Computed values

Lu<sub>2</sub>CdS<sub>4</sub> thiospinel by r²SCAN → cell volume per atom 24 Å³ per atom [measured: volume = 23.41 Å³/atom (diffraction)]
As1 O1 Se2 Y1 (space group P2/c) by r²SCAN → cell volume per atom 22 Å³ per atom
selenium (space group P-3m1) by PBE → cell volume per atom 26 Å³ per atom [measured: Se (P21/c): volume = 30.28 Å³/atom (diffraction)]
nine-layer rhombohedral barium ruthenate by PBE → cell volume per atom 14 Å³ per atom [measured: volume = 13.78 Å³/atom (diffraction)]
HgAlCrS4 (space group Imma) by r²SCAN → cell volume per atom 20 Å³ per atom
Hf3 N4 Zr1 (space group Pm-3m) by PBE → cell volume per atom 12 Å³ per atom
Al1 Ga1 Gd1 Sc2 (space group P4<sub>2</sub>nm) by r²SCAN → cell volume per atom 22 Å³ per atom
O5 Pb2 Se1 (space group C2/m) by r²SCAN → cell volume per atom 17 Å³ per atom
La1 Ni2 Sn2 (space group I4/mmm) by r²SCAN → cell volume per atom 20 Å³ per atom
RbAuI3 (space group C2/m) by PBE → cell volume per atom 45 Å³ per atom [measured: volume = 40.85 Å³/atom (295 K, diffraction)]
Ga1 Pa1 Pt2 (space group Pnma) by r²SCAN → cell volume per atom 19 Å³ per atom
Li7 Mg1 N3 (space group R-3m) by r²SCAN → cell volume per atom 9 Å³ per atom
LaAuIn (space group P-6m2) by r²SCAN → cell volume per atom 26 Å³ per atom [measured: LaAuIn (P-62m): volume = 24.79 Å³/atom (diffraction)]
Eu1 F4 Mg1 (space group Cmc2<sub>1</sub>) by r2SCAN+rVV10 → cell volume per atom 13 Å³ per atom
Cr2 Cs1 F6 (space group P2<sub>1</sub>2<sub>1</sub>2<sub>1</sub>) by r2SCAN+U → cell volume per atom 18 Å³ per atom
Ge1 Ni1 U1 (space group Imm2) by r²SCAN → cell volume per atom 18 Å³ per atom
Hg3 Te4 Zn1 (space group I-42m) by r2SCAN+rVV10 → cell volume per atom 33 Å³ per atom
O4 Rh1 Sb1 (space group P2/c) by r²SCAN → cell volume per atom 11 Å³ per atom
CsPaSe3 (space group Pm-3m) by r2SCAN+rVV10 → cell volume per atom 33 Å³ per atom
N3 W1 Y1 (space group Pna2<sub>1</sub>) by r²SCAN → cell volume per atom 12 Å³ per atom
As3 K1 Zn4 (space group R-3m) by r2SCAN+rVV10 → cell volume per atom 21 Å³ per atom
Mn1 N1 Zr3 (space group Pm-3m) by r²SCAN → cell volume per atom 18 Å³ per atom
C1 Hf1 O4 (space group I4<sub>1</sub>/amd) by PBE → cell volume per atom 9 Å³ per atom
Cl6 Cr1 Tc1 (space group R3) by r2SCAN+U → cell volume per atom 24 Å³ per atom
C1 Cr3 Ge1 (space group Cmcm), no spin by r²SCAN → cell volume per atom 11 Å³ per atom
Ga2 Mn1 (space group I4/mmm) by r²SCAN → cell volume per atom 15 Å³ per atom
calcium borohydride (space group P3<sub>1</sub>21) by HSE06 → cell volume per atom 12 Å³ per atom
Al6 Nb1 Sc1 (space group P4/mmm) by r²SCAN → cell volume per atom 17 Å³ per atom
Ce1 Ir5 (space group F-43m) by r²SCAN → cell volume per atom 17 Å³ per atom [measured: Ce1 Ir5 (P6/mmm): volume = 17.43 Å³/atom (diffraction)]
Hg3 Li8 S6 (space group C2) by r²SCAN → cell volume per atom 19 Å³ per atom
Cl1 Cr1 Se1 (space group Pmmn) by PBE → cell volume per atom 26 Å³ per atom
H2 Na4 O3 (space group I4/mmm) by r2SCAN+rVV10 → cell volume per atom 13 Å³ per atom